Computed values

MgSb₂ [I4₁22, no. 98], temperature: 300
functional: Boltzmann equation in r²SCAN+rVV10
orientation-averaged phonon thermal conductivity at 300 K from r²SCAN Boltzmann transport calculations: 3.44 W/mK
300 K lattice thermal conductivity (LTC) in the lowest-κ direction from r2SCAN Boltzmann transport calculations: 3.05 W/mK
lattice thermal conductivity anisotropy ratio κ_max/κ_min at 300 K (BTE, r2SCAN): 1.39
mean relative phonon linewidth at 300 K (BTE, r2SCAN): 1.12 %
proportion of κ_L due to wave-like phonon tunnelling at 300 K (Boltzmann equation, r2SCAN): 1.46 %

scheelite-type lead molybdate, temperature: 300
functional: Boltzmann equation in r²SCAN
orientation-averaged phonon thermal conductivity at 300 K from r²SCAN Boltzmann transport calculations: 1.33 W/mK
300 K lattice thermal conductivity (LTC) in the lowest-κ direction from r2SCAN Boltzmann transport calculations: 1.19 W/mK
lattice thermal conductivity anisotropy ratio κ_max/κ_min at 300 K (BTE, r2SCAN): 1.17
mean relative phonon linewidth at 300 K (BTE, r2SCAN): 4.67 %
proportion of κ_L due to wave-like phonon tunnelling at 300 K (Boltzmann equation, r2SCAN): 24.84 %
experiment: thermal conductivity = 1.5 W/(m K) (same along a and c)

ScAgTe₂ [R3m, no. 160], temperature: 300
functional: Boltzmann equation in r²SCAN
orientation-averaged phonon thermal conductivity at 300 K from r²SCAN Boltzmann transport calculations: 1.39 W/mK
300 K lattice thermal conductivity (LTC) in the lowest-κ direction from r2SCAN Boltzmann transport calculations: 1.00 W/mK
lattice thermal conductivity anisotropy ratio κ_max/κ_min at 300 K (BTE, r2SCAN): 1.59
mean relative phonon linewidth at 300 K (BTE, r2SCAN): 6.55 %
proportion of κ_L due to wave-like phonon tunnelling at 300 K (Boltzmann equation, r2SCAN): 7.19 %

Mg₂Si₂C₂O₃ [P3̄m1, no. 164], temperature: 300, grain: 20
functional: Boltzmann equation in r²SCAN
orientation-averaged phonon thermal conductivity at 300 K from r²SCAN Boltzmann transport calculations: 41.57 W/mK
300 K lattice thermal conductivity (LTC) in the lowest-κ direction from r2SCAN Boltzmann transport calculations: 27.61 W/mK
lattice thermal conductivity anisotropy ratio κ_max/κ_min at 300 K (BTE, r2SCAN): 1.76
mean relative phonon linewidth at 300 K (BTE, r2SCAN): 0.50 %
proportion of κ_L due to wave-like phonon tunnelling at 300 K (Boltzmann equation, r2SCAN): 1.00 %
isotropically averaged lattice contribution to the thermal conductivity for a crystallite size of 20 nm at 300 K (DFT, r2SCAN): 16.1 W/mK

rhombohedral bismuth triiodide [R3̄, no. 148], temperature: 300
functional: Boltzmann equation in r²SCAN+rVV10
orientation-averaged phonon thermal conductivity at 300 K from r²SCAN Boltzmann transport calculations: 0.51 W/mK
300 K lattice thermal conductivity (LTC) in the lowest-κ direction from r2SCAN Boltzmann transport calculations: 0.33 W/mK
κ_L,max/κ_L,min (r2SCAN+vdW, 300 K): 1.9
mode-averaged phonon linewidth normalized by frequency at 300 K in r2SCAN with van der Waals corrections: 3.7 %
proportion of κ_L due to wave-like phonon tunnelling at 300 K (Boltzmann equation, r2SCAN): 14.00 %

cubic BaSnO3 [Pm-3m], temperature: 300, grain: 20
functional: Boltzmann equation in r²SCAN
orientation-averaged phonon thermal conductivity at 300 K from r²SCAN Boltzmann transport calculations: 8.71 W/mK
300 K lattice thermal conductivity (LTC) in the lowest-κ direction from r2SCAN Boltzmann transport calculations: 8.71 W/mK
lattice thermal conductivity anisotropy ratio κ_max/κ_min at 300 K (BTE, r2SCAN): 1.00
mean relative phonon linewidth at 300 K (BTE, r2SCAN): 2.25 %
proportion of κ_L due to wave-like phonon tunnelling at 300 K (Boltzmann equation, r2SCAN): 3.55 %
isotropically averaged lattice contribution to the thermal conductivity for a crystallite size of 20 nm at 300 K (DFT, r2SCAN): 4.5 W/mK
experiment: thermal conductivity = 9.7 W/(m K) (polycrystal, 95% dense, 295 K, from thermal diffusivity and heat capacity)

SnBeCuAgTe₄ [I4̄, no. 82], temperature: 300
functional: Boltzmann equation in r²SCAN+rVV10
orientation-averaged phonon thermal conductivity at 300 K from r²SCAN Boltzmann transport calculations: 4.17 W/mK
300 K lattice thermal conductivity (LTC) in the lowest-κ direction from r2SCAN Boltzmann transport calculations: 3.66 W/mK
lattice thermal conductivity anisotropy ratio κ_max/κ_min at 300 K (BTE, r2SCAN): 1.21
mean relative phonon linewidth at 300 K (BTE, r2SCAN): 1.66 %
proportion of κ_L due to wave-like phonon tunnelling at 300 K (Boltzmann equation, r2SCAN): 1.45 %

antifluorite Mg2Ge [Fm-3m], temperature: 300
functional: Boltzmann equation in r²SCAN
orientation-averaged phonon thermal conductivity at 300 K from r²SCAN Boltzmann transport calculations: 10.22 W/mK
300 K lattice thermal conductivity (LTC) in the lowest-κ direction from r2SCAN Boltzmann transport calculations: 10.22 W/mK
lattice thermal conductivity anisotropy ratio κ_max/κ_min at 300 K (BTE, r2SCAN): 1.00
mean phonon Γ/ω (r2SCAN, 300 K): 1.1 %
proportion of κ_L due to wave-like phonon tunnelling at 300 K (Boltzmann equation, r2SCAN): 2.09 %
experiment: thermal conductivity = 0.1 W/(cm K) (298 K, modulated Angström method)

TlGaGeSiO6 [I41/a], temperature: 300
functional: Boltzmann equation in r²SCAN
orientation-averaged phonon thermal conductivity at 300 K from r²SCAN Boltzmann transport calculations: 0.74 W/mK
300 K lattice thermal conductivity (LTC) in the lowest-κ direction from r2SCAN Boltzmann transport calculations: 0.71 W/mK
lattice thermal conductivity anisotropy ratio κ_max/κ_min at 300 K (BTE, r2SCAN): 1.11
mean phonon Γ/ω (r2SCAN, 300 K): 7.4 %
wave-like tunneling fraction of the lattice thermal conductivity at 300 K calculated with r2SCAN: 76 %

scandium(III) selenide [Fddd, no. 70], temperature: 300
functional: Boltzmann equation in r²SCAN
orientation-averaged phonon thermal conductivity at 300 K from r²SCAN Boltzmann transport calculations: 4.03 W/mK
300 K lattice thermal conductivity (LTC) in the lowest-κ direction from r2SCAN Boltzmann transport calculations: 3.83 W/mK
lattice thermal conductivity anisotropy ratio κ_max/κ_min at 300 K (BTE, r2SCAN): 1.10
mean relative phonon linewidth at 300 K (BTE, r2SCAN): 1.44 %
proportion of κ_L due to wave-like phonon tunnelling at 300 K (Boltzmann equation, r2SCAN): 6.48 %

ScAgBaTe₃ [Cmcm, no. 63], temperature: 300
functional: Boltzmann equation in r²SCAN
orientation-averaged phonon thermal conductivity at 300 K from r²SCAN Boltzmann transport calculations: 1.03 W/mK
300 K lattice thermal conductivity (LTC) in the lowest-κ direction from r2SCAN Boltzmann transport calculations: 0.74 W/mK
lattice thermal conductivity anisotropy ratio κ_max/κ_min at 300 K (BTE, r2SCAN): 2.02
mean relative phonon linewidth at 300 K (BTE, r2SCAN): 4.10 %
proportion of κ_L due to wave-like phonon tunnelling at 300 K (Boltzmann equation, r2SCAN): 13.34 %

GaPON₂ [Cc, no. 9], temperature: 300
functional: Boltzmann equation in r²SCAN
orientation-averaged phonon thermal conductivity at 300 K from r²SCAN Boltzmann transport calculations: 24.88 W/mK
lattice thermal conductivity along the least conductive direction at 300 K (r2SCAN): 19.3 W/mK
lattice thermal conductivity anisotropy ratio κ_max/κ_min at 300 K (BTE, r2SCAN): 1.57
mean relative phonon linewidth at 300 K (BTE, r2SCAN): 0.87 %
proportion of κ_L due to wave-like phonon tunnelling at 300 K (Boltzmann equation, r2SCAN): 0.40 %

CoBe₃S₄ [I4̄2m, no. 121], temperature: 300
functional: Boltzmann equation in r²SCAN
remark: without scattering by spins
orientation-averaged phonon thermal conductivity at 300 K from r²SCAN Boltzmann transport calculations: 47.63 W/mK
lattice thermal conductivity along the least conductive direction at 300 K (r2SCAN): 44.6 W/mK
lattice thermal conductivity anisotropy ratio κ_max/κ_min at 300 K (BTE, r2SCAN): 1.10

ThBaTe₃ [Pnma, no. 62], temperature: 300
functional: Boltzmann equation in r²SCAN
orientation-averaged phonon thermal conductivity at 300 K from r²SCAN Boltzmann transport calculations: 0.77 W/mK
300 K lattice thermal conductivity (LTC) in the lowest-κ direction from r2SCAN Boltzmann transport calculations: 0.44 W/mK
lattice thermal conductivity anisotropy ratio κ_max/κ_min at 300 K (BTE, r2SCAN): 3.12
mean relative phonon linewidth at 300 K (BTE, r2SCAN): 2.30 %
proportion of κ_L due to wave-like phonon tunnelling at 300 K (Boltzmann equation, r2SCAN): 13.00 %

TmOBr [P4/nmm, no. 129], temperature: 300
functional: Boltzmann equation in r²SCAN+D4
orientation-averaged phonon thermal conductivity at 300 K from r²SCAN Boltzmann transport calculations: 5.92 W/mK
300 K lattice thermal conductivity (LTC) in the lowest-κ direction from r2SCAN Boltzmann transport calculations: 0.68 W/mK
κ_L,max/κ_L,min (r2SCAN+vdW, 300 K): 12.5
mode-averaged phonon linewidth normalized by frequency at 300 K in r2SCAN with van der Waals corrections: 1.8 %
proportion of κ_L due to wave-like phonon tunnelling at 300 K (Boltzmann equation, r2SCAN): 2.00 %

TaDyPb₂O₆ [P2₁/c, no. 14], temperature: 300
functional: Boltzmann equation in r²SCAN
orientation-averaged phonon thermal conductivity at 300 K from r²SCAN Boltzmann transport calculations: 1.06 W/mK
300 K lattice thermal conductivity (LTC) in the lowest-κ direction from r2SCAN Boltzmann transport calculations: 0.91 W/mK
lattice thermal conductivity anisotropy ratio κ_max/κ_min at 300 K (BTE, r2SCAN): 1.32
mean phonon Γ/ω (r2SCAN, 300 K): 7.4 %
wave-like tunneling fraction of the lattice thermal conductivity at 300 K calculated with r2SCAN: 56 %

MgGe₃Te₄ [R3m, no. 160], temperature: 300
functional: Boltzmann equation in r²SCAN+rVV10
orientation-averaged phonon thermal conductivity at 300 K from r²SCAN Boltzmann transport calculations: 2.60 W/mK
300 K lattice thermal conductivity (LTC) in the lowest-κ direction from r2SCAN Boltzmann transport calculations: 2.30 W/mK
lattice thermal conductivity anisotropy ratio κ_max/κ_min at 300 K (BTE, r2SCAN): 1.20
mean relative phonon linewidth at 300 K (BTE, r2SCAN): 2.41 %
proportion of κ_L due to wave-like phonon tunnelling at 300 K (Boltzmann equation, r2SCAN): 6.62 %

SnK₄Si₇As₁₂ [C2/c, no. 15], temperature: 300
functional: Boltzmann equation in r²SCAN
orientation-averaged phonon thermal conductivity at 300 K from r²SCAN Boltzmann transport calculations: 0.91 W/mK
300 K lattice thermal conductivity (LTC) in the lowest-κ direction from r2SCAN Boltzmann transport calculations: 0.41 W/mK
lattice thermal conductivity anisotropy ratio κ_max/κ_min at 300 K (BTE, r2SCAN): 2.86
mean phonon Γ/ω (r2SCAN, 300 K): 2.9 %
wave-like tunneling fraction of the lattice thermal conductivity at 300 K calculated with r2SCAN: 28 %

Pt₃NiS₄ [P4₂/m, no. 84], temperature: 300
functional: Boltzmann equation in r²SCAN
orientation-averaged phonon thermal conductivity at 300 K from r²SCAN Boltzmann transport calculations: 26.79 W/mK
300 K lattice thermal conductivity (LTC) in the lowest-κ direction from r2SCAN Boltzmann transport calculations: 23.81 W/mK
lattice thermal conductivity anisotropy ratio κ_max/κ_min at 300 K (BTE, r2SCAN): 1.19
mean phonon Γ/ω (r2SCAN, 300 K): 0.2 %
proportion of κ_L due to wave-like phonon tunnelling at 300 K (Boltzmann equation, r2SCAN): 0.44 %

Ga2Te5 [I4/m], temperature: 300
functional: Boltzmann equation in r²SCAN+rVV10
orientation-averaged phonon thermal conductivity at 300 K from r²SCAN Boltzmann transport calculations: 3.10 W/mK
300 K lattice thermal conductivity (LTC) in the lowest-κ direction from r2SCAN Boltzmann transport calculations: 2.53 W/mK
lattice thermal conductivity anisotropy ratio κ_max/κ_min at 300 K (BTE, r2SCAN): 1.67
mean relative phonon linewidth at 300 K (BTE, r2SCAN): 1.16 %
proportion of κ_L due to wave-like phonon tunnelling at 300 K (Boltzmann equation, r2SCAN): 1.55 %

SnIn₂ZnN₄ [Pmn2₁, no. 31], temperature: 300, grain: 20
functional: Boltzmann equation in r²SCAN+rVV10
orientation-averaged phonon thermal conductivity at 300 K from r²SCAN Boltzmann transport calculations: 47.34 W/mK
300 K lattice thermal conductivity (LTC) in the lowest-κ direction from r2SCAN Boltzmann transport calculations: 46.15 W/mK
lattice thermal conductivity anisotropy ratio κ_max/κ_min at 300 K (BTE, r2SCAN): 1.07
mean relative phonon linewidth at 300 K (BTE, r2SCAN): 0.36 %
proportion of κ_L due to wave-like phonon tunnelling at 300 K (Boltzmann equation, r2SCAN): 0.28 %
orientationally averaged lattice contribution to the thermal conductivity for a crystallite size of 20 nm at 300 K (vdW-corrected r2SCAN): 7.6 W/mK

TiGe₃O₈ [Cmmm, no. 65], temperature: 300
functional: Boltzmann equation in r²SCAN
orientation-averaged phonon thermal conductivity at 300 K from r²SCAN Boltzmann transport calculations: 23.63 W/mK
lattice thermal conductivity along the least conductive direction at 300 K (r2SCAN): 20.7 W/mK
lattice thermal conductivity anisotropy ratio κ_max/κ_min at 300 K (BTE, r2SCAN): 1.41
mean relative phonon linewidth at 300 K (BTE, r2SCAN): 1.41 %
proportion of κ_L due to wave-like phonon tunnelling at 300 K (Boltzmann equation, r2SCAN): 2.67 %

MgAg₂SiTe₄ [I4̄, no. 82], temperature: 300
functional: Boltzmann equation in r²SCAN
orientation-averaged phonon thermal conductivity at 300 K from r²SCAN Boltzmann transport calculations: 0.99 W/mK
300 K lattice thermal conductivity (LTC) in the lowest-κ direction from r2SCAN Boltzmann transport calculations: 0.98 W/mK
lattice thermal conductivity anisotropy ratio κ_max/κ_min at 300 K (BTE, r2SCAN): 1.02
mean phonon Γ/ω (r2SCAN, 300 K): 4.1 %
proportion of κ_L due to wave-like phonon tunnelling at 300 K (Boltzmann equation, r2SCAN): 8.65 %

sulvanite-type copper vanadium telluride [P4̄3m, no. 215], temperature: 300
functional: Boltzmann equation in r²SCAN+rVV10
orientation-averaged phonon thermal conductivity at 300 K from r²SCAN Boltzmann transport calculations: 6.90 W/mK
300 K lattice thermal conductivity (LTC) in the lowest-κ direction from r2SCAN Boltzmann transport calculations: 6.90 W/mK
lattice thermal conductivity anisotropy ratio κ_max/κ_min at 300 K (BTE, r2SCAN): 1.00
mean relative phonon linewidth at 300 K (BTE, r2SCAN): 0.80 %
proportion of κ_L due to wave-like phonon tunnelling at 300 K (Boltzmann equation, r2SCAN): 1.00 %

SnHfO₄ [P2/c, no. 13], temperature: 300
functional: Boltzmann equation in r²SCAN
orientation-averaged phonon thermal conductivity at 300 K from r²SCAN Boltzmann transport calculations: 15.79 W/mK
lattice thermal conductivity along the least conductive direction at 300 K (r2SCAN): 12.5 W/mK
lattice thermal conductivity anisotropy ratio κ_max/κ_min at 300 K (BTE, r2SCAN): 1.44
mean relative phonon linewidth at 300 K (BTE, r2SCAN): 1.09 %
proportion of κ_L due to wave-like phonon tunnelling at 300 K (Boltzmann equation, r2SCAN): 2.00 %

hafnium germanate [Cmmm, no. 65], temperature: 300, grain: 20
functional: Boltzmann equation in r²SCAN
orientation-averaged phonon thermal conductivity at 300 K from r²SCAN Boltzmann transport calculations: 20.88 W/mK
300 K lattice thermal conductivity (LTC) in the lowest-κ direction from r2SCAN Boltzmann transport calculations: 16.80 W/mK
lattice thermal conductivity anisotropy ratio κ_max/κ_min at 300 K (BTE, r2SCAN): 1.49
mean relative phonon linewidth at 300 K (BTE, r2SCAN): 1.90 %
proportion of κ_L due to wave-like phonon tunnelling at 300 K (Boltzmann equation, r2SCAN): 2.00 %
isotropically averaged lattice contribution to the thermal conductivity for a crystallite size of 20 nm at 300 K (DFT, r2SCAN): 7.4 W/mK

Bi₃DyPbSi₃O₁₃ [P6₃, no. 173], temperature: 300
functional: Boltzmann equation in r²SCAN
orientation-averaged phonon thermal conductivity at 300 K from r²SCAN Boltzmann transport calculations: 0.93 W/mK
300 K lattice thermal conductivity (LTC) in the lowest-κ direction from r2SCAN Boltzmann transport calculations: 0.93 W/mK
lattice thermal conductivity anisotropy ratio κ_max/κ_min at 300 K (BTE, r2SCAN): 1.02
mean phonon Γ/ω (r2SCAN, 300 K): 5.9 %
wave-like tunneling fraction of the lattice thermal conductivity at 300 K calculated with r2SCAN: 59 %

MgGeB₂O₆ [R3̄, no. 148], temperature: 300
functional: Boltzmann equation in r²SCAN
orientation-averaged phonon thermal conductivity at 300 K from r²SCAN Boltzmann transport calculations: 18.78 W/mK
lattice thermal conductivity along the least conductive direction at 300 K (r2SCAN): 12.8 W/mK
lattice thermal conductivity anisotropy ratio κ_max/κ_min at 300 K (BTE, r2SCAN): 1.70
mean relative phonon linewidth at 300 K (BTE, r2SCAN): 0.75 %
proportion of κ_L due to wave-like phonon tunnelling at 300 K (Boltzmann equation, r2SCAN): 1.52 %

Zn₃MgO₄ [P4̄3m, no. 215], temperature: 300
functional: Boltzmann equation in r²SCAN
orientation-averaged phonon thermal conductivity at 300 K from r²SCAN Boltzmann transport calculations: 34.42 W/mK
lattice thermal conductivity along the least conductive direction at 300 K (r2SCAN): 34.4 W/mK
lattice thermal conductivity anisotropy ratio κ_max/κ_min at 300 K (BTE, r2SCAN): 1.00
mean relative phonon linewidth at 300 K (BTE, r2SCAN): 1.03 %
proportion of κ_L due to wave-like phonon tunnelling at 300 K (Boltzmann equation, r2SCAN): 1.30 %

rutile hafnium oxide [P4₂/mnm, no. 136], temperature: 300
functional: Boltzmann equation in r²SCAN
orientation-averaged phonon thermal conductivity at 300 K from r²SCAN Boltzmann transport calculations: 26.40 W/mK
lattice thermal conductivity along the least conductive direction at 300 K (r2SCAN): 22.4 W/mK
lattice thermal conductivity anisotropy ratio κ_max/κ_min at 300 K (BTE, r2SCAN): 1.54
mean relative phonon linewidth at 300 K (BTE, r2SCAN): 1.42 %
proportion of κ_L due to wave-like phonon tunnelling at 300 K (Boltzmann equation, r2SCAN): 0.80 %
experiment: HfO2 (phase not stated): thermal conductivity = 1.73 W/(m K) (ceramic)

SbSiTe₃ [R3̄, no. 148], temperature: 300
functional: Boltzmann equation in r²SCAN+rVV10
remark: relaxed again to a c axis 7% shorter than its try's
orientation-averaged phonon thermal conductivity at 300 K from r²SCAN Boltzmann transport calculations: 2.05 W/mK
300 K lattice thermal conductivity (LTC) in the lowest-κ direction from r2SCAN Boltzmann transport calculations: 0.76 W/mK
lattice thermal conductivity anisotropy ratio κ_max/κ_min at 300 K (BTE, r2SCAN): 3.58
mean relative phonon linewidth at 300 K (BTE, r2SCAN): 1.59 %
proportion of κ_L due to wave-like phonon tunnelling at 300 K (Boltzmann equation, r2SCAN): 5.02 %
experiment: thermal conductivity = 1 W/(m K) (polycrystal, 310 K, less the electrons' part)

AuAlSiTe4 [I-4], temperature: 300
functional: Boltzmann equation in r²SCAN+rVV10
orientation-averaged phonon thermal conductivity at 300 K from r²SCAN Boltzmann transport calculations: 1.43 W/mK
300 K lattice thermal conductivity (LTC) in the lowest-κ direction from r2SCAN Boltzmann transport calculations: 1.28 W/mK
lattice thermal conductivity anisotropy ratio κ_max/κ_min at 300 K (BTE, r2SCAN): 1.17
mean relative phonon linewidth at 300 K (BTE, r2SCAN): 2.33 %
proportion of κ_L due to wave-like phonon tunnelling at 300 K (Boltzmann equation, r2SCAN): 4.13 %